Calculated properties

With r2SCAN+rVV10, we obtain for monoclinic (O$_2$)SbF$_6$ (C2/m) a density of 3.26 g/cm3, a decomposition energy ΔE$_d$ (compound minus competing phases) of 42 meV/atom and an atomisation energy per atom of 3.25 eV per atom.
Calculations on Al6Si6B7N7Se6 (P3) with r2SCAN+rVV10 yield a volume of 17.5 Å³/atom.
Calculations on hexagonal magnesium zirconium aluminum boride (Mg$_2$ZrAlB$_8$) (P6/mmm) with r²SCAN yield a B$_0$ of 179 GPa.
Calculations on orthorhombic ordered CdSe$_{0.5}$S$_{0.5}$ (Pmc2$_1$) with r²SCAN yield a formation energy from the elements of -0.78 eV per atom.
With Boltzmann equation in PET-MAD, on a structure that the potential relaxed and DFT didn't, we obtain for MgCdSi (F-43m) (temperature: 300) a directionally averaged lattice contribution to the thermal conductivity at 300 K (MLFF + BTE) of 4.75 W m⁻¹ K⁻¹, a κ$_{ph}$ at 300 K along the most thermally conductive direction, from the BTE using a machine learning potential (MLP) of 4.75 W m⁻¹ K⁻¹, a smallest eigenvalue of κ$_{lat}$ (ML potential, phonon BTE, T = 300 K) of 4.75 W m⁻¹ K⁻¹, a lattice thermal conductivity anisotropy ratio κ$_{max}$/κ$_{min}$ at 300 K (BTE, machine-learned potential) of 1.00, an isotropic average of κ$_l$ at 300 K in the absence of isotopic disorder (MLFF-based Boltzmann transport calculation) of 4.82 W m⁻¹ K⁻¹ and an average phonon linewidth-to-frequency ratio at 300 K from the Boltzmann transport equation with a machine-learned interatomic potential of 2.71 %.
With HSE06+D3, we obtain for rhombohedral BS (boron monosulfide) (R3m) a formation energy from the elements of -0.50 eV per atom.
With r2SCAN+U, we obtain for Cs2NiGaO4 (I-4) a magnetic moment of 0.00 μ_B/atom.
Calculations on B1 Mo1 O3 (#167) with r2SCAN+U yield a volume of 10.2 Å³/atom.
With ensemble Monte Carlo (on r2SCAN's valleys corrected by HSE06), we obtain for tetragonal lithium beryllium phosphide (LiBeP) (P4/nmm) a relative decrease in electron velocity between the peak-velocity field and twice that field of 26 %, an electron v$_d$,max of 1.74 10⁷ cm/s, a field required for 90% of maximum electron velocity of 84 kV/cm, a longitudinal electron mobility (∥ E, Monte Carlo) of 400 cm²/Vs, an electric field at peak electron drift velocity of 120 kV/cm and an average electron energy at 100 kV/cm of 0.120 eV.
With r²SCAN, we obtain for the (10-10) surface of Mg6Pd3Sn (P-3m1) a γ$_{surf}$ of 0.93 J/m².
Calculations on orthorhombic RaHg intermetallic (Cmcm) with r²SCAN yield a formation energy from the elements of -0.49 eV per atom.
Calculations on tetragonal calcium lead selenide (Ca$_3$PbSe$_4$) (I4/mmm) with r2SCAN+rVV10 yield a volume of 26.7 Å³/atom.
Calculations on orthorhombic sodium copper oxide (NaCuO) (Cmme) with r²SCAN yield a volume of 13.5 Å³/atom. In experiments on NaCuO (I4/m), the volume is 15.31 Å³/atom (diffraction).
With r²SCAN, we obtain for NiIr2O6 (P42/mnm) (remark: the magnetic order is undecided) a magnetic moment of 0.19 μ_B/atom.
With r2SCAN, with independent particles, we obtain for orthorhombic Re$_4$NiOs$_5$ intermetallic (Amm2) an extinction coefficient k of the film at 365 nm of 3.91 and a film refractive index at 365 nm of 4.10.
Calculations on Mg(BF4)2 (P-3m1) with HSE yield a calculated band gap E$_g$ of 10.71 eV.